Calculated properties

Q: What does r2SCAN meta-GGA give for Rh5InAl4 (P4/mmm, no. 123)?
A: The magnetization M is 0.0 μB per atom.

Q: What does HSE06 hybrid DFT give for CdAl2GeN4 (I-42m, no. 121)?
A: The calculated band gap is 3.4 eV.

Q: What does r2SCAN meta-GGA give for ZnGaAlSe4 (I-4, no. 82)?
A: The B0 is 45 GPa.

Task: estimate the RPBE result for Cu2SiTe2Se (100) (Imm2, no. 44) (remark: relaxed again to a volume 8% larger than its try's).
Answer: H adsorption energy (RPBE) -0.27 eV, ΔE_ads(OOH) at the RPBE level 2.804 eV and energy of adsorption of H minus that of OOH using the Hammer–Hansen–Nørskov revised PBE (RPBE) functional -3.07 eV

Task: estimate the the study of a defect (r²SCAN+rVV10, against HSE06's band edges, with one trapped carrier's self-interaction removed) result for Ge_Se in Zn2TeSe (R3m, no. 160).
Answer: ΔHf of the defect at EF = E_VBM + Eg/2 in its most favorable growth limit 1.59 eV and mid-gap defect formation energy minimised over sites and allowed chemical potentials 1.59 eV

Task: estimate the r²SCAN+rVV10 result for HgTeI (C2/m, no. 12).
Answer: magnetization M 0.0 μB per atom

Q: What does r2SCAN meta-GGA give for the (111) surface of TiW2O8 (C2/c)?
A: The surface energy γ is 0.5 J/m².

Task: estimate the r²SCAN+U result for Cs2WF7 (C2/c, no. 15).
Answer: calculated band gap 2.2 eV

In the lab, La2WO6 (Pmn21) shows a volume of 15.04 Å³/atom (298 K, diffraction).
Q: What does r2SCAN meta-GGA give for α-La2WO6?
A: The mean atomic volume is 15 Å³/atom.

Task: estimate the r2SCAN meta-GGA result for Mg15Cd (P-6m2, no. 187).
Answer: theoretical density 2.22 g/cc, energy relative to the most stable decomposition products 4 meV atom⁻¹, cohesive energy per atom 1.69 eV atom⁻¹ and N(EF) 0.34 per eV per atom

Task: estimate the HSEsol result for Lu11HfSb3SiO28 (C2/m).
Answer: magnetization M 0.0 μB per atom

Q: What does r2SCAN meta-GGA give for the (100) surface of HfTe2 (Fd-3m) (remark: on (100), nearest to Hf)?
A: The r2SCAN E_act for surface dissociation of H2 (gas-phase initial state) is 1.361 eV.

Q: What does HSEsol give for scheelite-type rubidium pertechnetate?
A: The magnetization M is 0.0 μB per atom.

Q: What does r2SCAN meta-GGA give for Tl2Mn2O7 (111) (Fd-3m, no. 227)?
A: The surface energy γ is 1.2 J/m².

Q: What does r2SCAN meta-GGA give for TiW (Cmmm)?
A: The B0 is 199 GPa.

Task: estimate the r2SCAN meta-GGA result for Mn3Al9Sn (P63/mmc, no. 194).
Answer: elongation of the equilibrium crystal habit 1, Wulff shape flatness 1.06, fractional area of the dominant set of symmetry-equivalent faces on the Wulff polyhedron 39 %, weighted surface energy of the Wulff shape 1.012 J/m², formation energy of a 5-nanometer particle 0.055 eV atom⁻¹ and ECS sphericity 0.96

Task: estimate the r2SCAN meta-GGA result for Mg8Hg3ReS12 (P1).
Answer: G-modulus 17 GPa and Young's modulus 48 GPa

Task: estimate the r2SCAN meta-GGA result for olivine-type LiInGeO4.
Answer: theoretical density 5.25 g/cc, energy relative to the most stable decomposition products -10 meV atom⁻¹ and cohesive energy per atom 4.72 eV atom⁻¹

Q: What does r2SCAN meta-GGA give for Ti2ZnGe3 (Amm2, no. 38)?
A: The ΔHf is -0.4 eV atom⁻¹.

Task: estimate the r2SCAN meta-GGA result for the (112) surface of Ba24GeSi7O40 (I-4m2).
Answer: surface energy γ 1.9 J/m²

Q: What does r²SCAN+rVV10 give for the (011) facet of HgIBr (mercury(II) bromide iodide) (Cmc21, no. 36)?
A: The surface energy γ is 0.2 J/m².

Task: estimate the r²SCAN+rVV10 result for KLa2Se3 (P-3m1, no. 164).
Answer: calculated band gap 0.0 eV

Task: estimate the TASK result for Li2AlBO4 (I-4, no. 82).
Answer: calculated difference between the minimum direct gap and the fundamental gap with the TASK functional 0.29 eV

Task: estimate the r2SCAN meta-GGA result for the (103) surface of Tb3InS (Pnma) (remark: on (103), with the saddle 0.48 eV below the gas).
Answer: r2SCAN E_act for surface dissociation of NH3 (gas-phase initial state) 0.00 eV